InCdBiCl₆ (P312) by HSE06 => theoretical Eg 4.0 eV
Si₄C₃Ge (P-43m), -3% (001) biaxial strain by r2SCAN => theoretical Eg 0.0 eV
scheelite ScVO₄ by DD-r2SCANH => theoretical Eg 4.4 eV; vs measured: ScVO4 (I41/amd): optical gap = 3.49 eV (77 K, lowest band of the luminescence excitation spectrum)
zinc-blende CdSe (F-43m), uniaxial strain ε = -2.4% along [111] by HSE06 => theoretical Eg 1.4 eV; vs measured: unstrained CdSe (sphalerite, F-43m): band gap = 1.7 eV (300 K, direct)
MgCu2SiSe4 (Pmn21), +2.4% uniaxial strain along [010], other dimensions held by HISS+SOC => theoretical Eg 2.5 eV
B19 NbPt, uniaxial strain ε = +1.6% along [001] by HSE06 => theoretical Eg 0.0 eV; vs measured: unstrained NbPt (phase not stated): band gap = 0 eV (a metal, no gap)
Pb₄Cd₂S₃Se₃ (C2/m), uniaxial strain ε = +1.5% along [010] by HSE06 => theoretical Eg 0.9 eV
CaTlSbBr₆ (P312) by r2SCAN+SOC => theoretical Eg 2.5 eV
Pd₂Cu₂Zn (I4/mmm), in the Pd₂Au₂Zn lattice by HSE06 => theoretical Eg 0.0 eV
Cd4HgSeTe4 (I-4), +1.2% uniaxial strain along [110] by HSE06 => theoretical Eg 1.1 eV
AuGaSe₂ (P1) by HSE06+D3(BJ) => theoretical Eg 1.4 eV
Cr₆PdPtN₂ (Fm-3m), +6.75% shear, axes [001] and [110] by PBEsol (remark: doubtful) => theoretical Eg 0.0 eV
Au₃Ag (Pmm2), under an applied pressure of 4.5 GPa by r2SCAN-L => theoretical Eg 0.0 eV
TaRhAl (Imma) by HSE06 => theoretical Eg 0.0 eV
TaW₂Mo₅ (I4/mmm) by v2-sregTM => theoretical Eg 0.0 eV
In2Ga2NP2As (Pmm2) by HSE03 => theoretical Eg 0.0 eV
SnGe (Imm2) by TASK => theoretical Eg 0.0 eV
Y₂HfO₃ (I4/mmm), in the Y₂HfN₃ lattice by HISS => theoretical Eg 0.0 eV
CsSiS₃ (P-1), uniaxial strain ε = +1.5% along [100] by HSE06 => theoretical Eg 3.3 eV
Li₄Te₃S (P1) by r2SCAN => theoretical Eg 0.8 eV
tetragonal YNbO₄, uniaxial strain ε = +1.5% along [001] by DD-RSH-CAM+SOC => theoretical Eg 6.8 eV; vs measured: unstrained YNbO4 (C2/c): band gap = 4.4 eV (transmittance)
KAg2Cl3 (Immm) by PBEsol => theoretical Eg 1.2 eV
In3Ga2P4As (Imm2), -1.5% biaxial strain in the (001) plane, other dimensions held by r2SCAN-L => theoretical Eg 0.9 eV
HgB₂C₈N₈ (P-3m1), +1.5% (0001) biaxial strain by PBEsol0 => theoretical Eg 7.2 eV
Mg₂Pb₃S₅ (R-3m), uniaxial strain ε = -2% along [1-100] by HSE06 => theoretical Eg 0.5 eV
TiSiO4 (Cmmm), on the lattice of SnSiO4 by revPBE0 => theoretical Eg 3.4 eV
Y₂RuZn₂ (I4/mmm) by AM05 => theoretical Eg 0.0 eV
Ti₈Fe₂ZnCd (I4/mmm), uniaxial strain ε = +1.5% along [001] by r2SCAN => theoretical Eg 0.0 eV
AlGeS₂ (R-3m), in the AlSnS₂ lattice by r2SCAN => theoretical Eg 0.0 eV
Cu₅Ge (Cmmm) by PBEsol+D3(BJ) => theoretical Eg 0.0 eV
Zr₃NbGa₂N₂ (P3m1) by HSE06 => theoretical Eg 0.0 eV
SnPbO3 (R3) by HSE06 => theoretical Eg 2.8 eV; vs measured: SnPbO3 (Fd-3m): band gap = 2.8 eV (powder, UV-vis diffuse reflectance)